Crystal; Symmetry; System; experiment; Functional; Remark; Result
Cs2F5Mo; P4/mmm; -0.75% biaxial strain in the (001) plane; -; GGA-PBEsol; not the ground state; calculated VBM–CBM gap 1.0 eV
BF4H3O; P-1; -; -; HSE06+D3(BJ); -; calculated min. direct gap 10.16 eV
Sn2YZn; I4/mmm; -; -; GGA-PBEsol; without LO-TO splitting; highest Γ-point phonon frequency 181 cm-1
Nb3CoAl3Ga2; P-62m; -; -; HSE; -; mean atomic volume 15 Å³/atom
Pt3S5Te; Cm; -3% uniaxial strain along [010]; -; HSE06+D3(BJ); -; mean atomic volume 18 Å³/atom
SiP; C2/m; -1.5% uniaxial strain along [010]; unstrained SiP (Cmc21): band gap 1.71 eV; r2SCAN+D4; -; calculated VBM–CBM gap 1.2 eV
Ge2NiPtTi2; P-4m2; -; -; PET-OMAD-S (machine-learned potential); -; "shear modulus (VRH average) 74.00 GPa; modulus of elasticity (Hill average) 191.1 GPa; highest Γ-point phonon frequency of the simulation cell 309.1 cm-1; ν_VRH 0.291; longitudinal wave velocity of the polycrystalline aggregate 5.413 km s⁻¹; S-wave velocity of the polycrystalline material 2.939 km s⁻¹"
AgAl6La; P4/mmm; -; -; GGA-PBEsol; -; "minimum optical phonon frequency ω_min at the Γ point (imaginary modes negative) 57.45 cm-1; phonon-limited basal-plane resistivity at 300 K 21.59 μΩ-cm; phonon-induced electrical resistivity in the c direction at 300 K 41.99 μΩ-cm; λep 0.313; average distance an electron travels between collisions at 300 K 9.690 nm"
chalcopyrite CdP2Sn; I-42d; +4.5% shear strain between [001] and [100]; -; MACE-MPA-0 (machine-learned potential); -; "strain energy per atom 4.560 meV atom⁻¹; shearing stress (τ) 1.240 GPa"
Sn5C3; R3m; -; -; GGA-PBEsol; -; bulk modulus K 64 GPa
VPd5Zn; P4/mmm; -; -; r²SCAN; -; mean atomic volume 15 Å³/atom
Cl6GeSr; Fm-3m; -; -; HSE; -; minimum optical phonon frequency ω_min at the Γ point (imaginary modes negative) -49.89 cm-1
Be2Zn3Se4Te; Imm2; -; -; GGA-PBEsol; -; calculated VBM–CBM gap 1.4 eV
AuCuNi2; P4/mmm; -; -; TPSS; -; "N(E) within ~0.2 eV of EF 1.006 states/eV per atom; mean Fermi velocity ⟨vF⟩ 3.097 10⁵ m/s; DOS spin polarization near EF -59.00 %; largest atomic spin magnetic moment 0.383 μ_B"
NiW3B4; Cm; +5.4% shear strain between [100] and [010]; -; MGGAC; -; N(E) within ~0.2 eV of EF 0.332 states/eV per atom
Ca2AlIn3O8; Pm; -; -; GGA-PBEsol; -; ε(0) 17
ordered Sr0.5Ca0.5O; I4_1/amd; -; -; HSE06+BSE; -; real part of the complex refractive index at 589 nm with excitonic effects 1.993
ordered RbMg0.5Cd0.5F3; Fm-3m; -; -; HSE; -; calculated VBM–CBM gap 7.1 eV
Cu3O4Sr; Cmmm; -1.5% uniaxial strain along [010], other dimensions held; -; r²SCAN; -; "average nearest-neighbor distance 2.001 Å; shortest Sr–neighbor distance in the first coordination shell 2.624 Å; largest Sr–ligand distance in the first coordination shell 2.624 Å"
ordered Sc0.5Al0.5YN2; P2/m; -; -; PET-OMAD-S (machine-learned potential); without LO-TO splitting; highest Γ-point phonon frequency 646 cm-1
ordered Ga0.75Al0.25As0.5Sb0.5; P3m1; -; -; r²SCAN; -; "shear modulus (VRH average) 37.56 GPa; modulus of elasticity (Hill average) 93.62 GPa; single-crystal elastic constant C11 115.7 GPa; single-crystal elastic constant C12 40.96 GPa; single-crystal elastic constant C13 25.44 GPa; single-crystal elastic constant C33 138.2 GPa"
Mg4SSe2Te; P-4m2; -; -; LDA; -; "single-crystal elastic constant C33 54.61 GPa; single-crystal elastic constant C44 21.05 GPa; ν_VRH 0.365; longitudinal wave velocity of the polycrystalline aggregate 4.569 km s⁻¹; S-wave velocity of the polycrystalline material 2.104 km s⁻¹; θD from elastic constants 238.4 K"
NaIO3; R3m; -; NaIO3 (orthorhombic, Pnma): refractive index 1.63 (at 589 nm, middle principal value); r2SCAN+D4; -; "minimum optical phonon frequency ω_min at the Γ point (imaginary modes negative) 12.01 cm-1; average high-frequency dielectric constant 3.303; mean long-wavelength refractive index 1.817; optical anisotropy Δn (ne − no) -0.101"
AsIn2N; P-4m2; -1.6% biaxial strain in the (001) plane; -; PET-OMAD-S (machine-learned potential); -; "strain energy per atom 3.198 meV atom⁻¹; mean in-plane stress (negative in compression) -1.142 GPa"